Calculated properties

Bi3SbTe6, isolated sheet; HSE06@PBE; electron affinity (EA) 4.1 eV
monoclinic HfTi2VO8 in No. 8, under biaxial strain of -1.5% in the (001) plane; DFT-PBE; volume per atom 12 Å^3/atom
tetragonal La2MnAlO6 in No. 123; PET-OMat-S (machine-learned potential); C44 102.2 GPa
Co2Pd in I4/mcm; DFT (LDA); magnetic moment per atom 1.3 μ_B/atom
InAl4P2As3 in R3m, +2% uniaxial strain along [0001], other dimensions held; DFT-PBEsol; hole eff. mass (directional harmonic avg.) 0.239 m0; strain energy 3.960 meV per atom; applied uniaxial stress (σ > 0 for tension) 2.772 GPa
FeNiB2 in Pmc21, -2.25% uniaxial strain along [100], other dimensions held; SevenNet-l3i5 (machine-learned potential); strain energy 4.452 meV per atom; applied uniaxial stress (σ > 0 for tension) -7.843 GPa
tetragonal AlBN2 in No. 115, under biaxial strain of -2% in the (100) plane; PBEsol+D3; volume per atom 8 Å^3/atom
orthorhombic RbKCu2O4 in No. 38, under biaxial strain of +1.6% in the (001) plane; DFT-PBEsol; distance from rubidium to the furthest atom in its first coordination sphere 2.908 angstrom; out-of-plane strain normal to (001) -1.160 %
orthorhombic CrO3 in No. 40, under biaxial strain of +0.8% in the (010) plane; DFT (LDA) (remark: doubtful); hole eff. mass (directional harmonic avg.) 2.471 m0
hexagonal BeIn2SiC2 in No. 187; rev-vdW-DF2; calculated density 4.938 g/cm³; mean nearest-neighbour (NN) spacing 2.127 angstrom; a 3.145 angstrom; lattice constant c 11.42 angstrom; In-site bond length averaged over the 6 nearest neighbours 2.750 angstrom
cubic PbZr3O4F6 in No. 225, pressurized to 12 GPa; DFT-r2SCAN (remark: without LO-TO splitting); top zone-centre optical mode 703 cm-1
delafossite AgInO2 in R-3m, -3.6% biaxial strain in the (10-10) plane; DFT-PBEsol; theoretical lowest direct band-gap energy E_dir 1.249 eV; vs measured: unstrained AgInO2 (3-layer polytype, R-3m): smallest direct gap 3.0 eV (powder, diffuse reflectance)